We ran DFT-LDA on TiVSi (space group R3m) and found that its computed band gap is 0.0 eV.
We ran hybrid DFT (HSE06) on TiSi₃O₈ (space group P-3m1) (P3m1 order with 20% unlike pairs) and found that its computed band gap is 4.8 eV.
We ran hybrid DFT (HSE06) on K2TaNbO6 (space group Amm2) (-0.75% biaxial strain in the (001) plane) and found that its computed band gap is 3.2 eV. In the lab, unstrained KTa0.5Nb0.5O3 (alloy) shows a band gap of 3.6 eV.
We ran DFT (r2SCAN) on K2PdCl4 (space group P4/mmm) (+3.6% biaxial strain in the (100) plane, other dimensions held) and found that its computed band gap is 1.8 eV. When unstrained K2PdCl4 (P4/mmm) is measured, the optical gap is 1.83 eV (single crystal, 8 K, optical absorption).
We ran LAK on titania-II (space group Pbcn) and found that its computed band gap is 3.1 eV. As measured, TiO2 (Pbcn) has a band gap of 3.18 eV (powder, nanostructure, valence-loss EELS and UV-VIS diffuse reflectance).
When WNiSrBaO₆ (space group F-43m) (+1.6% uniaxial strain along [001]) is calculated with mBJ, the computed band gap is 3.4 eV.
When Mo3ReS6Se2 (space group P3m1) is calculated with PBE+D3(BJ), the computed band gap is 0.0 eV.
We ran PBE0@PBE on wurtzite MgS (space group P63mc) (+1.6% biaxial strain in the (0001) plane, other dimensions held) and found that its computed band gap is 5.0 eV.